DFT results

Q: What does PBEsol give for TiMoN (I41md, no. 109)?
A: The formation energy is -0.96 eV atom⁻¹.

Q: What does r2SCAN+rVV10 give for ZrWSi2 (P-6m2)?
A: The formation energy is -0.21 eV atom⁻¹.

Q: What does PBEsol give for RbLuSe2 (R-3m, no. 166)?
A: The formation energy is -1.68 eV atom⁻¹.

Q: What does PBE give for TaNbC (P3m1, no. 156)?
A: The formation energy is -0.63 eV atom⁻¹.

Task: estimate the PET-MAD-S 1.6 (machine-learned potential) result for RuAl (P-6m2).
Answer: formation energy -0.45 eV atom⁻¹
Experiment gives RuAl (Pm-3m) a formation enthalpy of -0.643 eV per atom (give or take 0.017, by direct synthesis calorimetry).

Task: estimate the PET-MAD-S 1.6 (machine-learned potential) result for YScInN3 (I4mm, no. 107).
Answer: formation energy -1.35 eV atom⁻¹

Q: What does PET-OMAD-S (machine-learned potential) give for In2AlP2As (I-4m2, no. 119)?
A: The formation energy is -0.30 eV atom⁻¹.

Q: What does PBEsol give for Ti2NbB6 (R-3m, no. 166)?
A: The formation energy is -1.03 eV atom⁻¹.

Q: What does PET-MAD-S 1.6 (machine-learned potential) give for LaRuC (P4/nmm)?
A: The formation energy is -0.09 eV atom⁻¹.

Task: estimate the PET-OMAD-S (machine-learned potential) result for MgHg2Te3 (P3m1, no. 156).
Answer: formation energy -0.36 eV atom⁻¹

Q: What does PET-OMat-S (machine-learned potential) give for Ti3NbN4 (Pm-3m, no. 221)?
A: The formation energy is -1.55 eV atom⁻¹.

Q: What does WC give for TiSiO4 (I-4m2, no. 119)?
A: The formation energy is -3.05 eV atom⁻¹.

Task: estimate the AM05 result for AuAg2Ga (P-6m2, no. 187) (remark: doubtful: it includes the strain energy of another functional's geometry).
Answer: formation energy -0.05 eV atom⁻¹

Task: estimate the LDA result for TiHfCP (P3m1) (remark: doubtful: it includes the strain energy of another functional's geometry).
Answer: formation energy -0.90 eV atom⁻¹

Q: What does r²SCAN give for SrCd2Sb2 (P-3m1, no. 164)?
A: The formation energy is -0.65 eV atom⁻¹.

Task: estimate the PBEsol result for Cs4HF3 (Pm-3m).
Answer: formation energy -2.05 eV atom⁻¹

Task: estimate the BLYP result for IrPt (P-6m2) (remark: doubtful: it includes the strain energy of another functional's geometry).
Answer: formation energy 0.29 eV atom⁻¹

Q: What does r²SCAN give for YRh2Si2 (I4/mmm, no. 139)?
A: The formation energy is -1.20 eV atom⁻¹.

Q: What does PET-OMAD-S (machine-learned potential) give for alpha-ThSi2-type CaSi2?
A: The formation energy is -0.43 eV atom⁻¹.
Experiment gives CaSi2 (R-3m) a formation enthalpy of -151.04 kJ/mol.

Task: estimate the PBE result for TiWCuNi (F-43m, no. 216).
Answer: formation energy 0.15 eV atom⁻¹

Task: estimate the WC result for half-Heusler LiZnN.
Answer: formation energy -0.31 eV atom⁻¹
As measured, it has a formation enthalpy of -137 kJ/mol (powder, high-temperature oxide melt drop solution calorimetry).

Q: What does PET-OMat-S (machine-learned potential) give for TiAl (P-6m2, no. 187)?
A: The formation energy is -0.26 eV atom⁻¹.
Measurements on TiAl (γ, P4/mmm) find a formation enthalpy of -75.32 kJ/mol (300 K).

Q: What does MACE-MPA-0 (machine-learned potential) give for TaWMo2 (P2/m)?
A: The formation energy is -0.09 eV atom⁻¹.

Q: What does PET-OMAD-S (machine-learned potential) give for Sc4S3N (Pm-3m, no. 221)?
A: The formation energy is -1.85 eV atom⁻¹.